Simulation summary

## FeSi in Pm-3m
DFT (PBE) results
remark: doubtful
electronic DOS in a window of about ±0.2 eV centered on the Fermi energy: 0.188 states/eV per atom
relative energy vs. the P213 polymorph: 31.74 meV/atom

## Hf4Cr2CN in P-3m1
TPSS results
electronic DOS in a window of about ±0.2 eV centered on the Fermi energy: 0.619 states/eV per atom
spin polarisation in the vicinity of the Fermi level: 3.92 %
largest local spin magnetic moment μ_spin: 2.595 μB

## stannite SnMnCu2S4 in I-42m, (100) in-plane biaxial strain of +0.75%
DFT (PBE) results
electronic DOS in a window of about ±0.2 eV centered on the Fermi energy: 0.114 states/eV per atom
spin polarisation in the vicinity of the Fermi level: 18.46 %
largest local spin magnetic moment μ_spin: 4.121 μB
total energy per atom referenced to zero strain: 0.393 meV/atom
mean in-plane stress σ_∥ (positive = tensile): 0.468 GPa
measured: unstrained SnMnCu2S4 (I-42m): ordered moment = 4.28 μB (single crystal, for Mn, 2 K, single-crystal neutron diffraction)

## Ni2Sr3O5 in Immm, +2.4% (100) biaxial strain, out-of-plane dimension fixed
PBE+U results
electronic DOS in a window of about ±0.2 eV centered on the Fermi energy: 0.213 states/eV per atom
spin polarisation in the vicinity of the Fermi level: -26.03 %
largest local spin magnetic moment μ_spin: 0.883 μB

## Fe2Pd in Fmmm
DFT (r2SCAN) results
electronic DOS in a window of about ±0.2 eV centered on the Fermi energy: 0.830 states/eV per atom
average v_F: 3.473 10⁵ m/s
spin polarisation in the vicinity of the Fermi level: -67.40 %
largest local spin magnetic moment μ_spin: 3.066 μB

## Sn2GeSi in Pmm2, (001) in-plane biaxial strain of -0.5%
DFT (PBE) results
electronic DOS in a window of about ±0.2 eV centered on the Fermi energy: 0.050 states/eV per atom

## VTaN2 in P-6m2, (10-10) in-plane biaxial strain of +2.4%
DFT (PBE) results
remark: doubtful
electronic DOS in a window of about ±0.2 eV centered on the Fermi energy: 0.076 states/eV per atom
total energy per atom referenced to zero strain: 25.29 meV/atom

## Ga6NbTa in P4/mmm, (001) in-plane biaxial strain of +1.5%
DFT-LDA results
electronic DOS in a window of about ±0.2 eV centered on the Fermi energy: 0.186 states/eV per atom

## rock-salt VH in Fm-3m
DFT-LDA results
electronic DOS in a window of about ±0.2 eV centered on the Fermi energy: 0.772 states/eV per atom
average v_F: 3.187 10⁵ m/s

## Nb2CAl MAX phase in P63/mmc
DFT (r2SCAN) results
electronic DOS in a window of about ±0.2 eV centered on the Fermi energy: 0.373 states/eV per atom

## HfSn2Te4Se2, sheet
DFT-LDA results
electronic DOS in a window of about ±0.2 eV centered on the Fermi energy: 0.269 states/eV per atom

## Cr2Si in P-3m1, (11-20) in-plane biaxial strain of -2.4%
DFT (PBE) results
remark: doubtful
electronic DOS in a window of about ±0.2 eV centered on the Fermi energy: 0.855 states/eV per atom
spin polarisation in the vicinity of the Fermi level: -21.85 %
largest local spin magnetic moment μ_spin: 1.316 μB
total energy per atom referenced to zero strain: 15.00 meV/atom
mean in-plane stress σ_∥ (positive = tensile): -8.592 GPa

## MoSrO3 in Pm-3m, 20 GPa
PBE+SOC results
electronic DOS in a window of about ±0.2 eV centered on the Fermi energy: 0.329 states/eV per atom

## NbTaCN in P3m1
DFT (r2SCAN) results
electronic DOS in a window of about ±0.2 eV centered on the Fermi energy: 0.496 states/eV per atom
average v_F: 3.877 10⁵ m/s

## InFeMo in I4mm
LAK results
electronic DOS in a window of about ±0.2 eV centered on the Fermi energy: 0.511 states/eV per atom
average v_F: 4.314 10⁵ m/s
spin polarisation in the vicinity of the Fermi level: -20.93 %
largest local spin magnetic moment μ_spin: 2.429 μB

## ReMoS4, sheet, isotropic in-plane strain of +1%
r²SCAN+SOC results
electronic DOS in a window of about ±0.2 eV centered on the Fermi energy: 0.517 states/eV per atom